1. MgGeN2 (space group I-42d, tetragonal), biaxially strained by -2.4% in the (110) plane: M06-SX theoretical Eg^dir 4.611 eV [lab value: MgGeN2 (Pna21): band gap 4.28 eV (film, optical transmittance)]
2. In3Ga2As5 (space group R3m), +3% biaxial strain in the (0001) plane: HSE06 hybrid DFT theoretical Eg^dir 0.387 eV